Simulation summary

IrRh(110) slab in Pmmm, no. 47, 4.4 Å thin film | PBE | vacuum work function 5.31 eV
RuIr(100) slab in C2/m, no. 12, 17.5 Å thin film | LDA | vacuum work function 5.60 eV
CoGe, film with its surfaces parallel to the (100) planes, thickness ~11 Å, Pt replacing the outermost Co atoms | PBE | vacuum work function 5.09 eV
HfTiGe2Si2 in C2, (100) surface, 4.3 Å film | PBEsol | vacuum work function 4.30 eV
gamma-CuTi-type TiAg(100) slab, 10.2 Å thin film | LDA | vacuum work function 3.95 eV
Sn, film with its surfaces parallel to the (100) planes, thickness ~12 Å, Sb replacing the outermost Sn atoms | PBE | vacuum work function 4.27 eV
TiSi(010) slab in Cmmm, no. 65, 18.8 Å thin film | AM05 | vacuum work function 3.60 eV
Co, (0001) film, about 12 Å thick, with Cu for the outermost Co | PBE | vacuum work function 4.87 eV
BiPd(11-20) slab in P6₃/mmc, no. 194, 8.5 Å thin film | LDA | vacuum work function 4.62 eV
Ta₂MoCo₉(0001) slab in R-3m, no. 166, 18.4 Å thin film | r2SCAN | vacuum work function 5.03 eV
L10 PdPt(110) slab in P4/mmm, no. 123, 13.6 Å thin film | PBEsol | vacuum work function 5.55 eV
HfZr₂N₃(10-10) slab in P-3m1, no. 164, 8.3 Å thin film | LDA | vacuum work function 4.01 eV
rock-salt HfN(001) slab in Fm-3m, no. 225, 13.5 Å thin film | PBEsol (remark: doubtful) | vacuum work function 2.37 eV [lab value: HfN (Fm-3m): work function 3.7 eV]
L10 NiFe in P4/mmm, (110) surface, 8.7 Å film | LDA | vacuum work function 4.59 eV
TaNb₂N₃(10-10) slab in R32, no. 155, 4.4 Å thin film | PBE | vacuum work function 3.92 eV
LaO in Fm-3m, (110) surface, 5.4 Å film | PBEsol | vacuum work function 2.57 eV
NbS₂, 2D sheet | HSE06 (remark: doubtful: this k-mesh is coarse for a metal) | vacuum work function 6.23 eV
Sr₂Ge(010) slab in Pnma, no. 62, 10.2 Å thin film | PBEsol | vacuum work function 2.73 eV
ZnSn₂O₅(001) slab in Cmcm, no. 63, 5.2 Å thin film | PBE+D3 | vacuum work function 6.02 eV
WNb, film with its surfaces parallel to the (100) planes, thickness ≈ 10 Å | optB88-vdW | vacuum work function 4.20 eV
Au₂PbP₂(110) slab in Cmcm, no. 63, 6.4 Å thin film | PBE | vacuum work function 4.58 eV
C54 TiSi₂(001) slab, 10.6 Å thin film | r2SCAN | vacuum work function 3.68 eV [lab value: TiSi2 (Fddd): work function 4.53 eV (photoemission in ultrahigh vacuum)]
FeNbSe₄ in Cm, no. 8, 2D sheet, 2L | LDA (remark: doubtful) | vacuum work function 5.06 eV
L12 TiCo₃(111) slab in Pm-3m, no. 221, 10.2 Å thin film | r2SCAN (remark: doubtful) | vacuum work function 5.01 eV
HfSnSe₄, 2D sheet | rSCAN | vacuum work function 6.10 eV
NbP(110) slab in I4₁md, no. 109, 3.5 Å thin film | PBE | vacuum work function 4.38 eV
NiCdSn2, (10-10) film, about 7 Å thick (on the ordered crystal's own axes), with Pb for the outermost Sn | PBEsol | vacuum work function 4.00 eV
Hf₂Ga(101) slab in I4/mcm, no. 140, 6.2 Å thin film | PBE | vacuum work function 3.78 eV
FePtPd₂Ni₂(100) slab in C2, no. 5, 6.5 Å thin film | PBEsol | vacuum work function 5.26 eV
YCl, 2D sheet | PBEsol | vacuum work function 4.73 eV
ordered Hf₀.₅Ti₀.₅Ge(010) slab in Amm2, no. 38, 3.8 Å thin film | LDA (remark: doubtful) | vacuum work function 4.15 eV
fluorite-type PtAl₂(110) slab in Fm-3m, no. 225, 10.5 Å thin film | PBE | vacuum work function 4.48 eV